First-principles data

triclinic C6H8O4Se2 (P-1) by r²SCAN+rVV10 => volume 11.2 Å³ per atom
FeCrVO7 (P-1) by r²SCAN+U => volume 13.8 Å³ per atom
MnNi3N (Pm-3m) by DFT (PBE) => largest atomic moment 3.96 μB, magnetisation 1.13 T, size of the spin polarisation at Fermi level 63 %, lead of parallel spins over the best other order 22 meV per magnetic atom
monoclinic RhPr2Ge2 (C2/m) by DFT (PBE) => density 7.61 g/cm³, states at Fermi level 0.61 per eV per atom
Tl3GeTe3 (R-3) by HSE06 hybrid DFT => calculated band gap 1.01 eV
hexagonal CaAs (P-62m) by HSE06 hybrid DFT => calculated least direct gap 1.60 eV
PtTeCl (P-1) by r²SCAN+D4 => volume 26.0 Å³ per atom
beta-gallium oxyhydroxide by r²SCAN+rVV10 => energy of formation -1.77 eV per atom [experiment: GaO(OH) (Pnma): formation enthalpy -705.1 kJ/mol (powder, from solubility measurements and heat-capacity entropy)]
orthorhombic HfTlCsO3 (Cmcm) by DFT (PBEsol) => rise of pressure for each kelvin at fixed volume and 300 K by PBEsol 1.97 MPa/K
orthorhombic RhNbP (Pnma) by DFT (PBE) => energy of formation -0.92 eV per atom
orthorhombic Mo3Nb (Immm) by r2SCAN meta-GGA => energy of formation -0.09 eV per atom
trigonal Ti5S8 (P-3m1), NSP calculation by r2SCAN meta-GGA => volume 18.2 Å³ per atom
cubic Nb3Sb2Te5 (I-43m) by HSE06 hybrid DFT => calculated band gap 1.25 eV
orthorhombic ZrIn2F6 (Pnnm) by DFT (PBE) => net moment 0.00 μB per atom
Cs3PdSn3Bi (P21/m) by DFT (PBE) => energy of formation -0.37 eV per atom
hexagonal MnOHCl (P6_3mc) by r²SCAN+U+rVV10 => largest atomic moment 4.24 μB, magnetisation 0.00 T, lead of parallel spins over the best other order -5 meV per magnetic atom
orthorhombic VBr2Cl (Fddd) by r²SCAN+U => energy of formation -1.20 eV per atom
tetragonal CaKAs (P4/nmm) by HSEsol => net moment 0.00 μB per atom
monoclinic Cs2NiO4 (C2/c) by r²SCAN+U => calculated band gap 0.66 eV
SnBrF (Pnma) by r²SCAN+rVV10 => density 5.23 g/cm³, energy above competing phases 12 meV/atom, cohesive energy 3.59 eV/atom
NaAl(SO4)2 (C2/m) by G₀W₀@r²SCAN (without spin-orbit coupling, for such light atoms) => calculated least direct gap by G0W0 with spin-orbit coupling 9.94 eV, calculated excess of the least direct gap over the band gap by G0W0 with spin-orbit coupling 0.23 eV
tetragonal BiNb (P4/nmm) by r2SCAN meta-GGA => energy of formation -0.05 eV per atom
hexagonal Be2Au (P-62m) by r2SCAN meta-GGA => energy of formation 0.01 eV per atom
tetragonal VAg4O4Cl (P4/nmm) by r2SCAN meta-GGA => net moment 0.00 μB per atom
monoclinic FeMgO2 (C2/c) by r²SCAN+U => calculated least direct gap 2.57 eV
orthorhombic Al4BiSe5 (Pmm2), gap: HSE06, wavelength: 589, thickness: 500 by r²SCAN+rVV10 => calculated Kane energy of the transition across the least direct gap 0.01 eV
tetragonal PtCeGe (I4_1md) by r2SCAN meta-GGA => calculated band gap 0.00 eV
monoclinic CuLa2KS6 (C2/c) by r2SCAN meta-GGA => energy of formation -1.59 eV per atom
triclinic Sn2Mg3P4Te (P1) by r2SCAN meta-GGA => hole mass in the heaviest direction 2.11 mₑ, density-of-states mass of the holes 1.03 mₑ, holes' distance to the next band at their edge 0.09 eV, holes' least distance to the next band, among the states near their edge 0.02 eV
monoclinic CrFe3O6 (Pc), transition: Néel by r²SCAN+U linear response, Monte Carlo => Néel temperature by linear response 644 K
buetschliite-type K2MnSe2O6 by r²SCAN+U => net moment 0.00 μB per atom
Cs7V2I7Br4 (C2/m) by r²SCAN+U => energy of formation -1.57 eV per atom